In the lab, Ag3Sn (Pmmn) shows a volume of 18.49 Å³/atom (diffraction). We ran MACE-MPA-0 (machine-learned potential) on orthorhombic Ag₃Sn and found that its volume is 19 Å³ per atom. When the (010) surface of HfSiO4 (Cmmm) (6.5 Å film) is calculated with PBEsol, the surface energy is 1.1 J/m².